Ag1 Ge1 Li1 O3 (P212121, #19) | r²SCAN | hole mass (harmonic mean over directions) 2.786 m_e | highest zone-centre vibration of the computed cell 817.9 cm⁻¹
C1 Ga1 W2 (P63/mmc, #194), at a pressure of 6 GPa | optB88-vdW | density of states within about 0.2 eV of the Fermi level 0.538 states/eV per atom
wurtzite beryllia (P63mc, #186), shear strain of +5.4% between the [0001] and [1-100] directions | PBEsol | energy relative to the unstrained cell 8.579 meV/atom | shear stress 7.359 GPa
ordered BeS0.5Se0.5 (P-4m2, #115) | SOGGA | calculated band gap 2.19 eV
Ca2 Co3 La4 Ni1 (Cm, #8) | LDA | density of states within about 0.4 eV of the Fermi level 1.218 states/eV per atom
ordered Cd0.5Hg0.25Mg0.25Te (Pmm2, #25) | MACE-MPA-0 (machine-learned potential) | energy of formation -0.51 eV/atom
germanium diselenide (P63mc, #186), with the lattice vectors of SnSe2 | optB88-vdW | density of states within about 0.2 eV of the Fermi level 0.391 states/eV per atom
ordered In0.25Ga0.25Al0.5Sb0.25As0.75 (Cm, #8) | PET-OMAD-S (machine-learned potential) | energy of formation -0.26 eV/atom
HRhS2 (Pmn21), +2% biaxial strain in the (010) plane, other dimensions held | rVV10 | lowest optical phonon at the zone centre (negative if imaginary) 88.52 cm⁻¹
selenium monosulfide (P1, #1), (010) plane strained biaxially by -1.5% | HSEsol | calculated band gap 2.48 eV
Gd6As2PSb3 (C2/m) | PBEsol (remark: without LO-TO splitting) | top optical phonon 240 cm-1
CuInSb (P3m1) | LDA | density of states within about 0.2 eV of the Fermi level 0.430 states/eV per atom | mean Fermi velocity 10.24 10⁵ m/s
Au1 Sn2 (Pnnm, #58) | rev-vdW-DF2 | density of states within about 0.2 eV of the Fermi level 0.361 states/eV per atom
Ta1 W1 (Cmmm, #65) | LDA (VWN) | density of states within about 0.2 eV of the Fermi level 0.734 states/eV per atom | mean Fermi velocity 6.648 10⁵ m/s | Drude plasma energy (mean over directions) 7.873 eV | resistivity times mean free path, ρλ (mean over directions) 6.454 10⁻¹⁶ Ω m²
CaMgAsN3 (P21) | HSE06 (remark: doubtful: it includes the strain energy of another functional's geometry) | energy of mixing from Mg2AsN3 and Ca2AsN3 in the Cmc21 structure 0.151 meV/atom
Ag1 Cd2 Fe1 (P4/mmm, #123), (001) plane strained biaxially by +1% | HSE06 | density of states within about 0.2 eV of the Fermi level 0.334 states/eV per atom | spin polarisation near the Fermi level -30.83 % | largest spin moment on one atom 3.379 μB
K1 Na2 Sb1 (Fm-3m, #225), (001) plane strained biaxially by +1.6% | LDA | energy relative to the unstrained cell 1.438 meV/atom | mean in-plane stress, positive in tension 0.618 GPa
As3 O2 S4 Sb1 (Cm, #8) | HSE06+D3(BJ) (remark: doubtful) | mean electron mass 0.55 m_e
Al2 Ni1 Pt1 (I-4m2, #119) | TPSS | density of states within about 0.2 eV of the Fermi level 0.238 states/eV per atom | mean Fermi velocity 7.757 10⁵ m/s
nickel carbodiimide (R-3m, #166), (0001) plane strained biaxially by -4.5% | PBEsol0 | net moment 0.00 μB/atom
ordered ScOBr0.5I0.5 (P4mm, #99) | r2SCAN+D3(BJ) | energy of formation -3.03 eV/atom
BaB2SnO6 (R-3), -0.5% biaxial strain in the (0001) plane | PBEsol | energy relative to the unstrained cell 0.373 meV/atom | mean in-plane stress, positive in tension -0.926 GPa
L12 TiPt3 | PET-OMat-S (machine-learned potential) (remark: without LO-TO splitting) | top optical phonon 168 cm-1
Sc2SbO2 (I4/mmm) | r²SCAN | density 4.893 g/cm³ | mean distance to the nearest neighbour 2.325 Å | lattice constant a 3.625 Å | lattice constant c 12.59 Å | mean distance from the Sc site to its 4 nearest neighbours 2.070 Å
ordered Zn0.5Cd0.5S0.5Se0.5 (Cm, #8), (001) plane strained biaxially by -0.5% | HSE06 | calculated band gap 2.14 eV; vs observed: Zn0.5Cd0.5S0.5Se0.5 (wurtzite, P63mc): band gap = 2.43 eV (film, 300 K, optical transmission)
YTi2 (R-3m) | PBEsol (remark: without LO-TO splitting) | top optical phonon 262 cm-1
Ag1 Sn4 (Ccce, #68) | OFR2 | density of states within about 0.2 eV of the Fermi level 0.465 states/eV per atom
Ga1 Nb5 (P2/m, #10), +1.5% [100] uniaxial strain | LDA | calculated band gap 0.00 eV
As1 Ca2 Rh3 (R-3m, #166), (0001) plane strained biaxially by -1% | r²SCAN (remark: without LO-TO splitting) | top optical phonon 276 cm-1
nickel digermanide (Pnnm, #58) | PBEsol+DMFT | largest lasting moment of a d shell in the paramagnet 0.041 μB | largest instantaneous moment of a d shell 0.995 μB | mass enhancement of the quasiparticles 1.095
B1 Cd2 Cl2 O3 Rb1 (R32, #155) | MACE-MPA-0 (machine-learned potential) | elastic constant C11 48.97 GPa | elastic constant C12 19.94 GPa | elastic constant C13 14.84 GPa | elastic constant C33 13.35 GPa | elastic constant C44 -0.28 GPa | highest zone-centre vibration of the computed cell 1191 cm⁻¹
Br1 Cl2 Cu2 Hg1 I1 (P1, #1), (001) plane strained biaxially by +0.8% | HSE06 | longest distance from Cl to its first shell of neighbours 2.350 Å | strain normal to the (001) plane -1.006 %